formula  space group  theory  remark  cell volume per atom [Å³ per atom]  observed
monoclinic Ba$_2$C$_2$Te  C2/m  MS-PBEl  -  32.2  -
monoclinic PtS$_2$ (platinum disulphide)  C2/m  BEEF-vdW  doubtful: it relaxed to a cell whose proportions differ from the given one's by over 8%  21.8  PtS2 (P-3m1): volume = 18.26 Å³/atom (diffraction)
tetragonal Ga$_2$InMg$_9$  P4/mmm  SevenNet-0 (machine-learned potential)  -  21.3  -
rhombohedral Ba$_2$STe  R3m  DFT (PBEsol)  -  36.7  -
hexagonal HfN$_2$Nb  P6$_3$/mmc  optPBE-vdW  -  11.3  -
Ra2ZrSnO6  Fm-3m  DFT (PBEsol)  -  14.7  -
hexagonal Al$_3$Nb$_2$Ni  P6$_3$/mmc  hybrid DFT (HSE06)  -  14.7  -
trigonal C$_2$ScSe$_2$Y$_3$  P3m1  DFT (r2SCAN)  -  19.3  -